DFT results

BEEF-vdW gives ordered Hf$_{0.5}$Ti$_{0.5}$O$_{2}$ [No. 65] a shear modulus (Hill average) of 106.3 GPa, a Young's modulus (Hill average) of 272.4 GPa, a Poisson's ratio (Hill average) of 0.281, a longitudinal speed of sound in a polycrystal of 7.150 km/s and a transverse speed of sound in a polycrystal of 3.943 km/s.

MACE-MPA-0 (machine-learned potential) gives SrYGa8 [C2/m] (remark: doubtful: it relaxed to a cell whose proportions differ from the given one's by over 8%) a shear modulus (Hill average) of 18.19 GPa, a Young's modulus (Hill average) of 48.28 GPa, a Poisson's ratio (Hill average) of 0.327, a longitudinal speed of sound in a polycrystal of 3.442 km/s, a transverse speed of sound in a polycrystal of 1.745 km/s and an elastic Debye temperature of 213.1 K.

MACE-MPA-0 (machine-learned potential) predicts that YSc4InN6 [P3m1] has a shear modulus (Hill average) of 128.9 GPa, a Young's modulus (Hill average) of 312.3 GPa, an elastic constant C11 of 372.1 GPa, an elastic constant C12 of 98.90 GPa, an elastic constant C13 of 83.15 GPa and an elastic constant C33 of 351.1 GPa.

PET-OMat-S (machine-learned potential) predicts that Ge3 Pd2 [No. 194] has a shear modulus (Hill average) of 24.57 GPa, a Young's modulus (Hill average) of 67.93 GPa, an elastic constant C11 of 116.4 GPa, an elastic constant C12 of 82.34 GPa, an elastic constant C13 of 77.46 GPa and an elastic constant C33 of 168.1 GPa.

MACE-MPA-0 (machine-learned potential) gives Pb2Sn2SeS3 [Cmmm] a shear modulus (Hill average) of 22.16 GPa, a Young's modulus (Hill average) of 58.03 GPa, a Poisson's ratio (Hill average) of 0.309, a longitudinal speed of sound in a polycrystal of 3.548 km/s, a transverse speed of sound in a polycrystal of 1.864 km/s and an elastic Debye temperature of 207.1 K.

SevenNet-0 (machine-learned potential) predicts that Al2 Co4 Cr1 Ru1 [No. 166] has a shear modulus (Hill average) of 48.59 GPa, a Young's modulus (Hill average) of 135.6 GPa, an elastic constant C11 of 310.2 GPa, an elastic constant C12 of 189.6 GPa, an elastic constant C13 of 155.1 GPa and an elastic constant C33 of 330.8 GPa.

PET-OMat-S (machine-learned potential) predicts that Ge2 Ir3 Nb3 Si1 [No. 189] has a shear modulus (Hill average) of 95.71 GPa, a Young's modulus (Hill average) of 251.3 GPa, a Poisson's ratio (Hill average) of 0.313, a longitudinal speed of sound in a polycrystal of 5.375 km/s, a transverse speed of sound in a polycrystal of 2.805 km/s and an elastic Debye temperature of 373.9 K.

PET-MAD-S 1.6 (machine-learned potential) predicts that Al3 B1 Ga1 P5 [No. 160] has a shear modulus (Hill average) of 54.57 GPa, a Young's modulus (Hill average) of 136.1 GPa, an elastic constant C11 of 162.3 GPa, an elastic constant C12 of 52.88 GPa, an elastic constant C13 of 43.60 GPa and an elastic constant C33 of 203.0 GPa.

SevenNet-l3i5+D3(BJ) (machine-learned potential) predicts that Ge1 O8 Si1 Zr2 [No. 119] has a shear modulus (Hill average) of 84.46 GPa, a Young's modulus (Hill average) of 223.0 GPa, an elastic constant C11 of 366.1 GPa, an elastic constant C12 of 74.50 GPa, an elastic constant C13 of 143.6 GPa and an elastic constant C33 of 428.3 GPa.

SevenNet-0 (machine-learned potential) predicts that Co5 Mg1 V4 [No. 123] has a shear modulus (Hill average) of 30.85 GPa, a Young's modulus (Hill average) of 87.20 GPa, an elastic constant C11 of 177.1 GPa, an elastic constant C12 of 157.3 GPa, an elastic constant C13 of 160.1 GPa and an elastic constant C33 of 210.7 GPa.

GGA-PBEsol predicts that B4 MgS (input structure: wurtzite (B4)) has a shear modulus (Hill average) of 17.81 GPa, a Young's modulus (Hill average) of 48.48 GPa, an elastic constant C11 of 85.10 GPa, an elastic constant C12 of 50.48 GPa and an elastic constant C13 of 44.08 GPa.

PET-OMat-S (machine-learned potential) gives As2 Cs4 K1 Rb1 [No. 189] a shear modulus (Hill average) of 2.41 GPa, a Young's modulus (Hill average) of 6.66 GPa, an elastic constant C11 of 12.93 GPa, an elastic constant C12 of 11.28 GPa, an elastic constant C13 of 5.10 GPa and an elastic constant C33 of 17.40 GPa.

In experiments on Al1 Hf3 N1 (phase not stated), the shear modulus is 100 GPa (ceramic) and the Young's modulus is 246 GPa (ceramic). PET-OMat-S (machine-learned potential) predicts that Al1 Hf3 N1 [No. 63] has a shear modulus (Hill average) of 89.39 GPa, a Young's modulus (Hill average) of 222.6 GPa, a Poisson's ratio (Hill average) of 0.245, a longitudinal speed of sound in a polycrystal of 4.819 km/s, a transverse speed of sound in a polycrystal of 2.800 km/s and an elastic Debye temperature of 361.2 K.

PET-OMat-S (machine-learned potential) gives Al2 Cr1 Mn1 Pt4 [No. 99] a shear modulus (Hill average) of 73.50 GPa, a Young's modulus (Hill average) of 194.1 GPa, an elastic constant C11 of 236.4 GPa, an elastic constant C12 of 147.7 GPa, an elastic constant C13 of 147.2 GPa and an elastic constant C33 of 266.5 GPa.

MACE-MPA-0 (machine-learned potential) predicts that Cd3 S1 Se3 Sn1 [No. 8] has a shear modulus (Hill average) of 23.21 GPa, a Young's modulus (Hill average) of 61.12 GPa, a Poisson's ratio (Hill average) of 0.316, a longitudinal speed of sound in a polycrystal of 3.708 km/s, a transverse speed of sound in a polycrystal of 1.922 km/s and an elastic Debye temperature of 222.2 K.

PET-OMat-S (machine-learned potential) gives CsNiS2 [Immm] a shear modulus (Hill average) of 4.51 GPa, a Young's modulus (Hill average) of 12.39 GPa, a Poisson's ratio (Hill average) of 0.373, a longitudinal speed of sound in a polycrystal of 2.440 km/s, a transverse speed of sound in a polycrystal of 1.097 km/s and an elastic Debye temperature of 120.9 K.

MEAM (force field) gives Fe3 Mn2 Ni5 [No. 123] a shear modulus (Hill average) of 67.41 GPa, a Young's modulus (Hill average) of 178.8 GPa, an elastic constant C11 of 312.4 GPa, an elastic constant C12 of 82.62 GPa, an elastic constant C13 of 115.7 GPa and an elastic constant C33 of 291.0 GPa.

SevenNet-l3i5 (machine-learned potential) gives Be4 S2 Se3 Zn1 [No. 119] a shear modulus (Hill average) of 41.08 GPa, a Young's modulus (Hill average) of 105.0 GPa, an elastic constant C11 of 141.0 GPa, an elastic constant C12 of 32.84 GPa, an elastic constant C13 of 60.68 GPa and an elastic constant C33 of 118.6 GPa.

PET-OMat-S (machine-learned potential) predicts that W2Ir3Co3 [P-6m2] has a shear modulus (Hill average) of 161.7 GPa, a Young's modulus (Hill average) of 410.7 GPa, an elastic constant C11 of 533.2 GPa, an elastic constant C12 of 183.2 GPa, an elastic constant C13 of 174.9 GPa and an elastic constant C33 of 548.9 GPa.

EAM (force field) gives Ag1 Co3 Cu3 [No. 44] a shear modulus (Hill average) of 44.37 GPa, a Young's modulus (Hill average) of 119.5 GPa, a Poisson's ratio (Hill average) of 0.346, a longitudinal speed of sound in a polycrystal of 4.576 km/s, a transverse speed of sound in a polycrystal of 2.219 km/s and an elastic Debye temperature of 319.8 K.

PET-OMat-S (machine-learned potential) gives Ba1 Cd3 Mg2 [No. 123] a shear modulus (Hill average) of 14.32 GPa, a Young's modulus (Hill average) of 36.99 GPa, an elastic constant C11 of 33.79 GPa, an elastic constant C12 of 25.85 GPa, an elastic constant C13 of 21.47 GPa and an elastic constant C33 of 69.43 GPa.

SevenNet-l3i5 (machine-learned potential) predicts that Cd1 Mg1 O6 Zn4 [No. 156] has a shear modulus (Hill average) of 34.19 GPa, a Young's modulus (Hill average) of 93.80 GPa, an elastic constant C11 of 179.0 GPa, an elastic constant C12 of 93.50 GPa, an elastic constant C13 of 84.45 GPa and an elastic constant C33 of 217.3 GPa.

r²SCAN predicts that Cd1 Ir7 [No. 225] has a shear modulus (Hill average) of 177.3 GPa, a Young's modulus (Hill average) of 449.8 GPa, an elastic constant C11 of 493.7 GPa, an elastic constant C12 of 239.2 GPa, an elastic constant C44 of 221.4 GPa and a Poisson's ratio (Hill average) of 0.269.

DFT-LDA gives Li1 Rh1 Sn1 Ti1 [No. 216] a shear modulus (Hill average) of 69.21 GPa, a Young's modulus (Hill average) of 180.2 GPa, an elastic constant C11 of 208.8 GPa, an elastic constant C12 of 122.7 GPa and an elastic constant C44 of 95.18 GPa.

SevenNet-l3i5 (machine-learned potential) gives Cu2 Ge1 Se1 Te3 Zn1 [No. 1] (P1-type order, 42% pairs of dissimilar atoms) a shear modulus (Hill average) of 18.74 GPa, a Young's modulus (Hill average) of 50.15 GPa, a highest zone-centre vibration of the computed cell of 229.4 cm⁻¹, an energy relative to the Cm order with 50% unlike pairs of 0.435 meV/atom, a Poisson's ratio (Hill average) of 0.338 and a longitudinal speed of sound in a polycrystal of 3.669 km/s.

PET-OMat-S (machine-learned potential) gives LaYLiAl [P4mm] a shear modulus (Hill average) of 23.70 GPa, a Young's modulus (Hill average) of 58.74 GPa, an elastic constant C11 of 59.66 GPa, an elastic constant C12 of 28.17 GPa, an elastic constant C13 of 28.50 GPa and an elastic constant C33 of 49.79 GPa.

vdW-DF2 predicts that ordered Si$_{0.5}$Ge$_{0.5}$O$_{2}$ [No. 82] has a shear modulus (Hill average) of 22.99 GPa, a Young's modulus (Hill average) of 55.09 GPa, an elastic constant C11 of 67.33 GPa, an elastic constant C12 of -9.53 GPa and an elastic constant C13 of 26.75 GPa.

EAM (force field) predicts that Pd2 Pt1 W1 [No. 139] has a shear modulus (Hill average) of 29.30 GPa, a Young's modulus (Hill average) of 83.96 GPa, an elastic constant C11 of 232.2 GPa, an elastic constant C12 of 223.1 GPa, an elastic constant C13 of 188.2 GPa and an elastic constant C33 of 223.4 GPa.

MACE-MPA-0 (machine-learned potential) predicts that UNi5Al2 [I4/mmm] has a shear modulus (Hill average) of 38.27 GPa, a Young's modulus (Hill average) of 106.0 GPa, an elastic constant C11 of 229.3 GPa, an elastic constant C12 of 78.78 GPa, an elastic constant C13 of 141.8 GPa and an elastic constant C33 of 197.8 GPa.

Experimentally, SrO (Fm-3m) has a shear modulus of 60.7 GPa (240 K, Hill average of single-crystal elastic constants), a Young's modulus of 143 GPa (cubic, 293 K, polycrystal average from single-crystal data), a C11 of 175.47 GPa (rock salt, 298 K), a C12 of 45 GPa (NaCl type, single crystal, 298 K, adiabatic) and a C44 of 56 GPa (single crystal, single-crystal ultrasonics). GGA-PBEsol gives NaCl-type SrO a shear modulus (Hill average) of 59.68 GPa, a Young's modulus (Hill average) of 147.8 GPa, an elastic constant C11 of 184.4 GPa, an elastic constant C12 of 48.90 GPa and an elastic constant C44 of 54.83 GPa.

GGA-PBEsol predicts that Hg3 S1 Te2 [No. 44] has a shear modulus (Hill average) of 14.37 GPa, a Young's modulus (Hill average) of 39.07 GPa, a Poisson's ratio (Hill average) of 0.360, a longitudinal speed of sound in a polycrystal of 2.890 km/s, a transverse speed of sound in a polycrystal of 1.352 km/s and an elastic Debye temperature of 143.8 K.

PET-OMat-S (machine-learned potential) gives Al7 Fe2 Mn2 [No. 12] a shear modulus (Hill average) of 78.25 GPa, a Young's modulus (Hill average) of 194.3 GPa, a Poisson's ratio (Hill average) of 0.241, a longitudinal speed of sound in a polycrystal of 7.075 km/s, a transverse speed of sound in a polycrystal of 4.132 km/s and an elastic Debye temperature of 572.7 K.